Q: What does DFT-LDA give for ordered In0.5Al0.5N (No. 156) (remark: doubtful)?
A: The static relative permittivity is 10.5.

Task: estimate the PET-OMAD-S (machine-learned potential) result for TaMoN2 (tantalum molybdenum nitride) (No. 25).
Answer: enthalpy of formation -0.97 eV per atom

Q: What does MACE-MPA-0 (machine-learned potential) give for CrTiCN(110) surface (No. 123) (8.3-Å-thick slab)?
A: The surface formation energy is 1.28 J/m².

Task: estimate the PBEsol+D3(BJ) result for neutral Va_Te (site 4 of 5) in ordered Hg0.8Zn0.2Te (No. 8) (30 atoms per supercell).
Answer: calculated gap between the highest occupied and lowest unoccupied levels 0.024 eV

Q: What does GGA-PBEsol give for the (001) surface plane of MoFe2B4 (molybdenum iron boride) (No. 71) (12.5-Å-thick slab)?
A: The mean density of states in a window of roughly ±0.2 eV centred on EF is 0.509 states/eV per atom, the spin polarisation near the Fermi level is -47.61 % and the largest atomic spin magnetic moment is 1.632 μB.

Q: What does DFT-LDA give for beta-FeP4(001) surface (No. 15) (19.2-Å-thick slab) (remark: doubtful: it includes the strain energy of another functional's geometry)?
A: The surface formation energy is 1.20 J/m².

Task: estimate the GGA-PBEsol result for gamma-Y2Si2O7(010) surface (16.2-Å-thick slab).
Answer: calculated band gap 4.24 eV

Q: What does rVV10 give for ordered Si0.5Ge0.5(010) surface (No. 25) (H-capped slab of thickness 13.9 Å)?
A: The ionization energy is 4.62 eV.

Task: estimate the r²SCAN result for the (100) surface plane of CsCrCl3 (cesium chromium chloride) (No. 12) (18.6-Å-thick slab) (remark: not the ground state).
Answer: magnetization M 0.80 Bohr magnetons per atom

Q: What does RPBE give for ScGa2AlO6 (scandium gallium aluminum oxide) (No. 146)?
A: The calculated band gap is 3.78 eV.

Q: What does GGA-PBEsol give for ZnSiO3(100) surface (No. 12) (5.9-Å-thick slab)?
A: The average nearest-neighbour interatomic distance is 1.809 Å, the film thickness (nucleus to nucleus) is 4.063 Å and the min. internuclear distance is 1.712 Å.

Q: What does optB88-vdW give for the (010) surface of CoPtGeSi (Pmc21) (12.1 Å film)?
A: The calculated band gap is 0.00 eV.

Task: estimate the PBE+D3(BJ) result for HfPtSe2Te2 (No. 6).
Answer: cell volume per atom 24.4 Å³/atom

Q: What does GGA-PBE give for the (110) surface plane of Fe3CoB2 (iron cobalt boride) (No. 42) (7.2-Å-thick slab)?
A: The mean density of states in a window of roughly ±0.2 eV centred on EF is 0.769 states/eV per atom, the spin polarisation near the Fermi level is -37.75 % and the largest atomic spin magnetic moment is 2.569 μB.

Task: estimate the GGA-PBE result for RePtS2Te2(110) surface (No. 44) (5.1-Å-thick slab) (remark: doubtful).
Answer: mean density of states in a window of roughly ±0.2 eV centred on EF 0.300 states/eV per atom

Q: What does GGA-PBE give for Bi substituting for Si (next to 3 Ni and 6 Pd) in Pd3Ni3GeSi2 (P3) (1 in 6)?
A: The lattice parameter along the a axis is 6.332 Å, the c lattice constant is 3.547 Å, the average nearest-neighbor distance at the 9-coordinate dopant site is 2.698 Å and the change in average atomic volume is 4.367 %.

Q: What does GGA-PBEsol give for intermetallic Co2PtNiAl4(110) surface (No. 123) (8.0-Å-thick slab)?
A: The electron work function is 4.97 eV.

Task: estimate the MACE-MPA-0 (machine-learned potential) result for PdPtSi2 (palladium platinum silicide) (No. 31).
Answer: cell volume per atom 15.0 Å³/atom

Task: estimate the GGA-PBEsol result for neutral H_i in L12 Ag3In (No. 221) (32-atom host supercell, In-rich regime) (remark: doubtful: it includes the strain energy of another functional's geometry).
Answer: defect formation energy 0.74 eV

Q: What does PBE+D3(BJ) give for a 2D sheet of TiSnS2Se2 (No. 10) (1-layer-thick film)?
A: The average nearest-neighbour interatomic distance is 2.528 Å, the z_max − z_min of the atomic positions is 3.275 Å, the lattice parameter along the a axis is 3.534 Å and the b-axis length is 6.423 Å.

Task: estimate the SevenNet-0+D3(BJ) (machine-learned potential) result for a sheet of BiSbTe3 (P2/m) (2 layers).
Answer: cleavage energy Ecl 0.43 J/m²

Task: estimate the GGA-PBEsol result for Hf2Zr2Nb2C3N3 (No. 6).
Answer: enthalpy of formation -1.38 eV per atom

Task: estimate the HSE result for a sheet of r-BN (R3m) (2 layers).
Answer: calculated band gap 5.71 eV
Experimentally, BN (R3m) has an optical gap of 6.15 eV (film, 1 layer, 4 K, deep-UV reflectance contrast).

Q: What does r²SCAN give for WV6N7 (tungsten vanadium nitride) (No. 148)?
A: The lattice parameter along the a axis is 7.757 Å and the c lattice constant is 7.147 Å.